Simulation summary

PbMgO(TeO3) (Pnma)
functional: r²SCAN+rVV10
cell volume per atom: 15.6 Å³ per atom

triclinic Li$_{2}$Si$_{4}$O$_{9}$ (lithium tetrasilicate) (P$\bar{1}$)
functional: r²SCAN+rVV10
cell volume per atom: 13.9 Å³ per atom

rhombohedral N$_{2}$S$_{3}$Sc$_{2}$Zr$_{2}$ (R$\bar{3}$m)
functional: r²SCAN
cell volume per atom: 16.1 Å³ per atom

AsTe (R-3m)
functional: r²SCAN+rVV10
cell volume per atom: 25.3 Å³ per atom

tetragonal Br$_{2}$HK (I4/mcm)
functional: HSE
cell volume per atom: 28.9 Å³ per atom

tetragonal BCaHRu (P4/nmm)
functional: r²SCAN
cell volume per atom: 14.7 Å³ per atom

delta-molybdenum mononitride (P6$_{3}$mc)
functional: r²SCAN
cell volume per atom: 10.1 Å³ per atom
experiment: volume 10.01 Å³/atom (diffraction)

orthorhombic Ba$_{2}$Bi$_{2}$Pt (Imm2)
functional: r²SCAN
cell volume per atom: 35.9 Å³ per atom

Cs4AgCl3 (P4/mmm)
functional: r²SCAN+rVV10
cell volume per atom: 35.7 Å³ per atom

tetragonal GeHfV (I4/mmm)
functional: r²SCAN
cell volume per atom: 16.4 Å³ per atom

Na5Ir2(HF2)F10 (C2), no spin
functional: r²SCAN
cell volume per atom: 13.1 Å³ per atom

monoclinic Ca(SCN)$_{2}$ (calcium thiocyanate) (P2$_{1}$/c)
functional: r²SCAN+rVV10
cell volume per atom: 18.8 Å³ per atom
experiment: Ca(SCN)2 (C2/c): volume 17.37 Å³/atom (diffraction)

RbTaO2(OH)2 (P31m)
functional: r²SCAN
cell volume per atom: 12.2 Å³ per atom

IrTe2 (C2/m)
functional: r²SCAN
cell volume per atom: 24.3 Å³ per atom
experiment: IrTe2 (C2): volume 23.77 Å³/atom (100 K, diffraction)

monoclinic BeCl$_{3}$Li (C2/m)
functional: r²SCAN+rVV10
cell volume per atom: 19.1 Å³ per atom

PdPtHfS6 (P312)
functional: optB86b-vdW
cell volume per atom: 20.7 Å³ per atom

alpha-triphosphorus pentanitride (C2/c)
functional: r²SCAN
cell volume per atom: 12.3 Å³ per atom
experiment: P3N5 (Imm2): volume 9.25 Å³/atom (diffraction)

orthorhombic Ag$_{2}$As$_{3}$Li$_{7}$ (Imm2)
functional: HSE
cell volume per atom: 15.0 Å³ per atom

Sr2Mg2Hg (I4/mmm)
functional: r²SCAN
cell volume per atom: 31.6 Å³ per atom

monoclinic C$_{2}$ScTa (C2/m)
functional: r²SCAN
cell volume per atom: 11.6 Å³ per atom

monoclinic Br$_{3}$ClZn (C2/c)
functional: r²SCAN+rVV10
cell volume per atom: 31.0 Å³ per atom

tetragonal AlLiMoSi (P4/nmm)
functional: GGA-PBEsol
cell volume per atom: 13.4 Å³ per atom

orthorhombic Na$_{2}$BeCl$_{4}$ (sodium tetrachloroberyllate) (Pna2$_{1}$)
functional: r²SCAN
cell volume per atom: 23.6 Å³ per atom

tetragonal BrLaN$_{2}$Th (I4mm)
functional: r²SCAN+rVV10
cell volume per atom: 22.3 Å³ per atom

rock-salt rubidium fluoride
functional: r²SCAN+rVV10
cell volume per atom: 21.8 Å³ per atom
experiment: volume 22.43 Å³/atom (diffraction)

cubic BaNb$_{2}$O$_{6}$Sr (Fm$\bar{3}$m)
functional: r²SCAN
cell volume per atom: 13.5 Å³ per atom

rhombohedral Ag$_{3}$Ca$_{2}$Mg (R$\bar{3}$m)
functional: GGA-PBEsol
cell volume per atom: 22.1 Å³ per atom

tetragonal GaInLa$_{6}$ (P4/mmm)
functional: GGA-PBEsol
cell volume per atom: 29.5 Å³ per atom

BiNaF6 (#148)
functional: r²SCAN
cell volume per atom: 15.6 Å³ per atom
experiment: volume 16.36 Å³/atom (diffraction)

orthorhombic K$_{2}$PdTe (Cmcm)
functional: r²SCAN+rVV10
cell volume per atom: 30.4 Å³ per atom

monoclinic BaI$_{4}$ (Cm)
functional: r²SCAN
cell volume per atom: 47.6 Å³ per atom

YbCl2 (Fm-3m)
functional: r²SCAN+rVV10
cell volume per atom: 24.5 Å³ per atom
experiment: YbCl2 (Pbca): volume 25.61 Å³/atom (diffraction)